Simulation summary

We ran PET-OMat-S (machine-learned potential) on Au2AlSn [P-6m2, #187] (uniaxial strain ∥ [0001]: -0.75%) (remark: without LO-TO splitting) and found that its highest-frequency Γ mode without LO–TO splitting is 182 1/cm.
When Ga2TeSe [P-3m1, #164] (uniaxial strain ∥ [1-100]: +0.75%) is calculated with PBE+D3(BJ) (remark: without LO-TO splitting), the highest-frequency Γ mode without LO–TO splitting is 293 1/cm.
We ran PBE+D3(BJ) on InGa3Te4 [P3m1, #156] (remark: without LO-TO splitting) and found that its highest-frequency Γ mode without LO–TO splitting is 277 1/cm.
When wurtzite LiCl is calculated with PBEsol (remark: without LO-TO splitting), the highest-frequency Γ mode without LO–TO splitting is 372 1/cm. Measurements on LiCl (Fm-3m) find a highest zone-centre phonon of 201 cm⁻¹ (film, far-infrared transmission).